First-principles data

* monoclinic Sc₈Pt₄Cu₂ZnCd (P2/m): HSE06 E_form -0.90 eV per atom
* monoclinic Zn₈S₅Te₃ (Cm): r2SCAN E_form -0.77 eV per atom
* Nb4SnC2P (P-6m2): PBEsol E_form -0.73 eV per atom
* Bi2O2Se (C2/c): HSE06 E_form -0.80 eV per atom; vs observed: Bi2O2Se (I4/mmm): formation enthalpy -438 kJ/mol (give or take 0.035, at 298 K, from decomposition pressures)
* pseudowollastonite-type strontium metasilicate: PBEsol E_form -3.09 eV per atom; vs observed: formation enthalpy -1633.9 kJ/mol (298 K)
* Hf3Si2 (P4/mbm): PET-MAD-S 1.6 (machine-learned potential) E_form -0.85 eV per atom
* monoclinic Ta₂Mo₂C₃ (tantalum molybdenum carbide) (C2/m): r2SCAN+SOC E_form -0.45 eV per atom
* Ti3Ni4Ge2Sn2 (Immm): r2SCAN E_form -0.38 eV per atom
* monoclinic Hf₅TaC₆ (hafnium tantalum carbide) (C2/m): r2SCAN E_form -1.11 eV per atom
* tetragonal Ba-Sr-Ta-Ir compound Ba₃SrTa₄Ir₄ (I4mm): r2SCAN-L (remark: doubtful: it includes the strain energy of another functional's geometry) E_form -0.37 eV per atom
* triclinic CdSbAsO₅ (P1̄): PBEsol E_form -1.35 eV per atom
* orthorhombic Zn₂ZrGe₂ (zinc zirconium germanide) (Cmcm): SG4 (remark: doubtful: it includes the strain energy of another functional's geometry) E_form -0.43 eV per atom
* Si3GeS4 (Cm): r2SCAN+D3(BJ) E_form -0.49 eV per atom
* monoclinic Sb₁₆TeSe₅ (P2/m): PET-OMAD-S (machine-learned potential) (remark: doubtful: it includes the strain energy of another functional's geometry) E_form -0.09 eV per atom
* tetragonal Sc-V-Ru compound ScV₄Ru₅ (P4/mmm): PBEsol E_form -0.31 eV per atom
* orthorhombic Ca₂CdO₃ (calcium cadmium oxide) (Immm): HSE06 E_form -2.36 eV per atom